| Compound | Symmetry | Case | Theory | Remark | Result | expt. |
|---|---|---|---|---|---|---|
| Sr3Bi2Se6 | R-3m | - | TASK | - | electron effective mass m* 0.40 m_0 | - |
| CsAcSeTe | R3m | -2.4% uniaxial strain along [0001], other dimensions held | PBEsol | without LO-TO splitting | highest Γ-point phonon frequency 130 1/cm | - |
| Ge4SiC3 | P3m1 | - | HSE06 | - | formation enthalpy 0.43 eV atom⁻¹ | - |
| body-centered cubic tantalum | - | +2.25% shear, axes [110] and [001] | PBEsol | - | electronic DOS in a window of about ±0.2 eV centered on the Fermi energy 1.342 states/eV per atom; average electron speed at the Fermi level 6.004 10⁵ m/s; orientationally averaged unscreened plasma frequency 9.088 eV; (ρλ)_avg over directions 4.131 10⁻¹⁶ Ω m²; total energy per atom referenced to zero strain 2.365 meV/atom; τ 1.875 GPa | unstrained Ta (Im-3m): plasma energy = 7.2 eV (295 K, Drude fit) |